Computed values

gray arsenic [#166] was studied in LDA, where its elastic modulus C$_{33}$ equals 66.7 GPa, its elastic modulus C$_{44}$ equals 56.8 GPa and its elastic modulus C$_{66}$ equals 55.8 GPa. In the lab, it shows a C33 of 58.7 GPa (trigonal, single crystal, 298 K), a C44 of 22.6 GPa (α-As) and a C66 of 50 GPa (single crystal, ultrasonic pulse echo).

B1 lutetium nitride was studied in revPBE+D3, where its formation enthalpy equals -1.90 eV atom⁻¹. Measurements on it find a formation enthalpy of -339 kJ/mol (rock salt).

Within r2SCAN, corundum-type Mg$_{4}$Ta$_{2}$O$_{9}$ (remark: of the electrons alone, at long wavelengths) is found to have a refraction index of 1.89 and a birefringence Δn of 0.0191.

Within CAM-B3LYP, monoclinic K$_{3}$Ta$_{2}$AsS$_{11}$ [#9] (r2SCAN-optimized structure) is found to have a computed direct band gap of 5.68 eV. When it is measured, the optical gap is 2.21 eV (powder, electronic absorption spectroscopy).

orthorhombic silver chromate was studied in BEEF-vdW, where its cell parameter a equals 10.371 Å, its lattice parameter b equals 7.104 Å and its lattice parameter c equals 5.771 Å. Experimentally, it has a = 10.063, b = 7.029, c = 5.54 Å (diffraction, on the paper's own axes).

Within PBE, orthorhombic tin monosulfide [#62] is found to have a cell parameter a of 11.442 Å, a lattice parameter b of 4.021 Å and a lattice parameter c of 4.460 Å. In experiments on SnS (Pnma), a = 11.2, b = 3.987, c = 4.334 Å (diffraction, on the paper's own axes).

Within r2SCAN, gamma-lithium aluminate is found to have a speed of sound for longitudinal waves of 8.24 km s⁻¹, a transverse sound velocity of 4.60 km s⁻¹ and a T$_{Debye}$ of 695 K. Experimentally, LiAlO2 (phase not stated) has a Debye temperature of 676 K (calorimetric, low-temperature heat capacity).

Within revPBE, ilmenite iron(II) titanate [#148] is found to have a cell parameter a of 5.109 Å and a lattice parameter c of 14.310 Å. When it is measured, a = 5.091, c = 14.056 Å (ilmenite, natural terrestrial crystal, near stoichiometric, X-ray diffraction).

Within PBE, triclinic NaYbP$_{2}$S$_{6}$ [#2] is found to have a magnetic moment of 0.10 μB/atom.

bytízite (Cu$_{3}$SbSe$_{3}$) was studied in HSE06, where its formation enthalpy equals -0.27 eV atom⁻¹. As measured, it has a formation enthalpy of -164 kJ/mol (at 298 K, by electromotive force measurements).

cubic BaF2 [Fm-3m] was studied in vdW-DF-cx, where its TO phonon wavenumber at the Brillouin zone centre equals 181 1/cm. When it is measured, the zone-centre TO phonon is 184 cm⁻¹ (fluorite, 298 K).

hexagonal YAuGe [#186] was studied in HSE06+D3, where its average volume per atom equals 19.8 Å^3/atom. In experiments on it, the volume is 20.52 Å³/atom (diffraction).

chalcopyrite copper aluminum disulfide [#122] was studied in PBE, where its computed direct band gap equals 1.64 eV. Experimentally, it has a band gap of 3.5 eV (chalcopyrite, 298 K).

Within AM05, hexagonal VCo$_{3}$ [#194] is found to have a V spin moment of 0.00 μB and a Co spin moment of 0.00 μB.

Within PBE+D3, 211 MAX phase Ti$_{2}$AlC is found to have a G (polycrystalline average) of 124 GPa, a polycrystalline Young's modulus E of 291 GPa, an isotropic transverse contraction ratio of 0.175, an elastic modulus C$_{11}$ of 323 GPa, an elastic modulus C$_{12}$ of 66.4 GPa and an elastic modulus C$_{13}$ of 67.1 GPa. Measurements on Ti2AlC (P63/mmc) find a shear modulus of 118.8 GPa (300 K, resonant ultrasound spectroscopy), a Young's modulus of 277 GPa (polycrystal, ultrasonic speeds of sound) and a Poisson's ratio of 0.169 (300 K, resonant ultrasound spectroscopy).

Within vdW-DF3-opt2, AlB2-type chromium diboride [#191] is found to have a cell parameter a of 2.945 Å and a lattice parameter c of 3.033 Å. Experimentally, it has a = 2.97, c = 3.074 Å (AlB2 type).